First-principles data

Calculations on Pt2Ta in No. 139 with rev-vdW-DF2 yield a lowest q = 0 optical phonon frequency ν_opt (minus sign if imaginary) of 110.3 cm^-1.
With SCAN+rVV10, we obtain for CoNiS2 in No. 115 a mean density of states in a window of roughly ±0.4 eV centred on E_F of 0.652 states/eV per atom, a DOS spin polarization near E_F of 3.89 % and a maximum site-projected spin moment of 1.860 μ_B.
Calculations on Se5SnZn4 in No. 82 with LDA yield a formation enthalpy of -0.51 eV atom⁻¹.
Calculations on lithium hexafluoroantimonate(V) (LiSbF6) in No. 225 with r2SCAN+D3(BJ)-ATM yield a formation enthalpy of -2.73 eV atom⁻¹.
Calculations on B2NP in P-4m2 (-1% biaxial strain in the (001) plane) with B3LYP yield a computed energy gap of 2.18 eV.
With PBEsol, we obtain for AlAs4Ga2In3P2 in No. 1 a K_0 of 66 GPa.
With HSE06, we obtain for Ba3O9SrTa2 in No. 164 ((10-10) plane strained biaxially by +2.4%) a computed smallest direct gap of 5.018 eV, a strain-induced change in total energy of 9.391 meV/atom and a mean in-plane normal stress in the tension-positive convention of 3.879 GPa.
Calculations on Ba in Im-3m with LDA yield a mean density of states in a window of roughly ±0.2 eV centred on E_F of 1.235 states/eV per atom and an average band velocity magnitude at E_F of 4.075 10⁵ m/s.
Calculations on InAlP2 in Pmm2 with r2SCAN+D4 yield a computed energy gap of 1.80 eV. In the lab, In0.5Al0.5P (zincblende random alloy, F-43m) shows a smallest direct gap of 2.6 eV (film, low-temperature optical absorption).
With PBEsol, we obtain for BiF5Ge in No. 15 an effective mass of electrons of 0.55 m0.
Calculations on HfPt3S8 in P-3m1 with HSE03 yield a computed smallest direct gap of 1.623 eV.
With r2SCAN+D3(BJ)-ATM, we obtain for PdRb2SSe in No. 44 (remark: without LO-TO splitting) a top zone-centre optical mode of 309 cm^-1.
With PBEsol, we obtain for Al2CoNi3 in No. 10 (remark: without LO-TO splitting) a top zone-centre optical mode of 356 cm^-1.
Calculations on N2OSiZr in No. 9 with PBEsol (remark: without LO-TO splitting) yield a top zone-centre optical mode of 1006 cm^-1.
With PBEsol, we obtain for Cu4ErZn in No. 216 a mean density of states in a window of roughly ±0.2 eV centred on E_F of 1.266 states/eV per atom, a DOS spin polarization near E_F of -61.53 % and a maximum site-projected spin moment of 2.587 μ_B.
Calculations on SrTaO2 in C2/m with HSE06 (remark: doubtful: a missing or small moment may come from starting with too little spin, or none) yield a mean density of states in a window of roughly ±0.4 eV centred on E_F of 0.382 states/eV per atom.